DFT-LDA run on Y2InGaAl2N6 [P1] (remark: doubtful: it includes the strain energy of another functional's geometry) finished: E_form = -1.3 eV atom⁻¹
PET-OMAD-S (machine-learned potential) run on NbPdSi [Pnma] finished: E_form = -0.8 eV atom⁻¹
GGA-PBEsol run on TaTi2Si3C6 [P3m1] finished: E_form = -0.1 eV atom⁻¹
GGA-PBEsol run on MgZn2Te3 [P3m1] (remark: doubtful: it includes the strain energy of another functional's geometry) finished: E_form = -0.5 eV atom⁻¹
DFT-LDA run on Pt4S2Se3Te3 [P3m1] (remark: doubtful: it includes the strain energy of another functional's geometry) finished: E_form = -0.3 eV atom⁻¹
PET-OMAD-S (machine-learned potential) run on Ta3Ti [Fm-3m] finished: E_form = 0.0 eV atom⁻¹
PET-OMat-S (machine-learned potential) run on Pt2Ge3 [Pnma] finished: E_form = -0.4 eV atom⁻¹
PET-OMat-S+D3(BJ) (machine-learned potential) run on ordered Sc0.75Al0.25N [P2_1/m] finished: E_form = -1.9 eV atom⁻¹
GGA-PBEsol run on scandium aluminate (ScAlO3) [R3c] finished: E_form = -3.3 eV atom⁻¹
WC run on Si3Ge2C3 [Fmm2] finished: E_form = 0.3 eV atom⁻¹
DFT-LDA run on rock-salt zirconium mononitride (remark: doubtful: it includes the strain energy of another functional's geometry) finished: E_form = -2.2 eV atom⁻¹; vs experiment: formation enthalpy = -355.28 kJ/mol (298 K)
r²SCAN run on Nb2SC MAX phase [P6_3/mmc] (remark: doubtful: it includes the strain energy of another functional's geometry) finished: E_form = -1.0 eV atom⁻¹
PET-MAD-S 1.6 (machine-learned potential) run on Zr3Si [P4_2/n] finished: E_form = -0.6 eV atom⁻¹; vs experiment: formation enthalpy = -52 kcal/mol, or -0.564 eV/atom (single crystal, 298.15 K)
GGA-PBE run on ordered K0.5Na0.5Au2 [P6_3mc] finished: E_form = -0.3 eV atom⁻¹
GGA-PBEsol run on MnNiTe2 [P-3m1] finished: E_form = -0.1 eV atom⁻¹
PBEsol+D3(BJ) run on alpha-quartz SiO2 [P3221] (remark: doubtful: it includes the strain energy of another functional's geometry) finished: E_form = -2.8 eV atom⁻¹; vs experiment: formation enthalpy = -910.6 kJ/mol (298.15 K, CODATA key value)